{"formula": "Co-Pd-Au-Ni compound Co2Pd5AuNi6", "sg": "C2", "xc": "hybrid DFT (HSE06)", "magnetic moment per atom [Bohr magnetons per atom]": 0.78}
{"formula": "Fe-Ni compound FeNi5", "sg": "P4/mmm", "case": "(110)-oriented surface, 3.5 Å film", "xc": "DFT (r2SCAN)", "magnetic moment per atom [Bohr magnetons per atom]": 1.15}
{"formula": "rubidium potassium manganese fluoride (RbKMnF6)", "sg": "F-43m", "case": "(110)-oriented surface, 5.9 Å film", "xc": "vdW-DF-C09", "magnetic moment per atom [Bohr magnetons per atom]": 0.33}
{"formula": "Rb2ReCl6", "sg": "Fm-3m", "case": "(111) surface, 17.2 Å film", "xc": "DFT (r2SCAN)", "remark": "not the ground state", "magnetic moment per atom [Bohr magnetons per atom]": 0.33}
{"formula": "iron silicide (Fe7Si)", "sg": "I4/mmm", "case": "(100)-oriented surface, 5.9 Å film", "xc": "DFT (LDA)", "magnetic moment per atom [Bohr magnetons per atom]": 1.89}
{"formula": "V4Se7S", "sg": "P3m1", "xc": "HSE06+D3(BJ)", "magnetic moment per atom [Bohr magnetons per atom]": 0.39}
{"formula": "Gd-Ag compound GdAg2", "sg": "I4/mmm", "case": "(110)-oriented surface, 13.0 Å film", "xc": "hybrid DFT (HSE06)", "magnetic moment per atom [Bohr magnetons per atom]": 2.50}
{"formula": "copper indium iron selenide (Cu2InFeSe4)", "sg": "I-42m", "case": "(100)-oriented surface, 11.3 Å film", "xc": "hybrid DFT (HSE06)", "magnetic moment per atom [Bohr magnetons per atom]": 0.50}
{"formula": "MnS2", "sg": "P-3m1", "case": "sheet, 1 layer", "xc": "hybrid DFT (HSE06)", "magnetic moment per atom [Bohr magnetons per atom]": 1.00}
{"formula": "NdRh2P2", "sg": "P4/nmm", "xc": "mBEEF", "remark": "doubtful: the cell isn't fully relaxed", "magnetic moment per atom [Bohr magnetons per atom]": 0.68}
{"formula": "Co-Pt compound Co2Pt", "sg": "C2/m", "case": "(100)-oriented surface, 7.7 Å film", "xc": "hybrid DFT (HSE06)", "magnetic moment per atom [Bohr magnetons per atom]": 1.59}
{"formula": "TlCrO2Cl2", "sg": "Pmm2", "xc": "vdW-DF2", "magnetic moment per atom [Bohr magnetons per atom]": 0.50}
{"formula": "nickel zinc oxide (Ni4ZnO5)", "sg": "Immm", "xc": "vdW-DF", "remark": "not the ground state", "magnetic moment per atom [Bohr magnetons per atom]": 0.75}
{"formula": "chromium platinum boride (Cr2Pt6B)", "case": "(111)-oriented slab, about 14 Å thick (on the ordered crystal's own axes), with V for the outermost Cr", "xc": "DFT-PBEsol", "magnetic moment per atom [Bohr magnetons per atom]": 0.65}
{"formula": "manganese gallium silicide (Mn2Ga2Si)", "case": "(0001)-oriented slab, about 10 Å thick (on the ordered crystal's own axes), with In for the outermost Ga", "xc": "DFT-PBEsol", "magnetic moment per atom [Bohr magnetons per atom]": 0.80}
{"formula": "iron hafnium silicide (Fe2HfSi2)", "sg": "Pbcm", "xc": "optB86b-vdW", "magnetic moment per atom [Bohr magnetons per atom]": 0.18}
{"formula": "barium vanadium nitride (BaVN3)", "sg": "Cmcm", "case": "(100)-oriented surface, 8.5 Å film", "xc": "DFT (r2SCAN)", "magnetic moment per atom [Bohr magnetons per atom]": 0.13}
{"formula": "cesium rubidium manganese bromide (CsRbMn2Br6)", "sg": "P-6m2", "xc": "rSCAN", "remark": "not the ground state", "magnetic moment per atom [Bohr magnetons per atom]": 1.00}
{"formula": "Co-Ni compound CoNi", "sg": "C2/m", "case": "(001)-oriented surface, 3.8 Å film", "xc": "DFT (r2SCAN)", "magnetic moment per atom [Bohr magnetons per atom]": 1.34}
{"formula": "UGeTe", "sg": "I4/mmm", "xc": "HISS", "magnetic moment per atom [Bohr magnetons per atom]": 0.67}
{"formula": "Co-Pt-Ni compound CoPt6Ni5", "sg": "Cmmm", "case": "(010)-oriented surface, 5.7 Å film", "xc": "DFT (r2SCAN)", "magnetic moment per atom [Bohr magnetons per atom]": 0.80}
{"formula": "Mn-Fe-Co compound Mn2Fe2Co3", "sg": "I4/mmm", "case": "(101)-oriented surface, 8.2 Å film", "xc": "DFT (r2SCAN)", "magnetic moment per atom [Bohr magnetons per atom]": 2.40}
{"formula": "Ti-Ag-Al compound TiAg2Al", "sg": "P4/mmm", "case": "(110)-oriented surface, 4.2 Å film", "xc": "DFT (r2SCAN)", "magnetic moment per atom [Bohr magnetons per atom]": 0.41}
{"formula": "gadolinium thallium selenide (GdTlSe2)", "sg": "R-3m", "case": "(11-20)-oriented surface, 6.2 Å film", "xc": "DFT-PBEsol", "magnetic moment per atom [Bohr magnetons per atom]": 1.75}
{"formula": "vanadium selenide (V2Se3)", "sg": "P-1", "case": "(100)-oriented surface, 12.3 Å film", "xc": "DFT-PBEsol", "remark": "not the ground state; doubtful", "magnetic moment per atom [Bohr magnetons per atom]": 0.16}
{"formula": "VPt2SSe5", "sg": "Cm", "case": "free-standing 2D crystal, 1 layer", "xc": "r²SCAN+D3(BJ)", "magnetic moment per atom [Bohr magnetons per atom]": 0.11}
{"formula": "Co-Ni compound CoNi3", "sg": "P4/mmm", "case": "(110)-oriented surface, 5.2 Å film", "xc": "vdW-DF2", "magnetic moment per atom [Bohr magnetons per atom]": 0.94}
{"formula": "MgInVCl6", "sg": "P312", "xc": "N12-SX", "magnetic moment per atom [Bohr magnetons per atom]": 0.22}
{"formula": "Ni-Ag-Cu compound NiAgCu4", "sg": "P-3m1", "case": "(10-10)-oriented surface, 9.0 Å film", "xc": "vdW-DF-C09", "magnetic moment per atom [Bohr magnetons per atom]": 0.02}
{"formula": "platinum nickel silver oxide (PtNi2Ag3O6)", "sg": "C2/m", "case": "(010)-oriented surface, 13.5 Å film", "xc": "r²SCAN+rVV10", "magnetic moment per atom [Bohr magnetons per atom]": 0.25}
{"formula": "rubidium nickel tribromide (RbNiBr3)", "sg": "P63/mmc", "xc": "r²SCAN+rVV10", "remark": "not the ground state", "magnetic moment per atom [Bohr magnetons per atom]": 0.40}
{"formula": "Rh-Co-Sn compound Rh2CoSn", "sg": "I4/mmm", "xc": "WC", "magnetic moment per atom [Bohr magnetons per atom]": 0.55, "experiment": "saturation moment per atom = 0.61 μB"}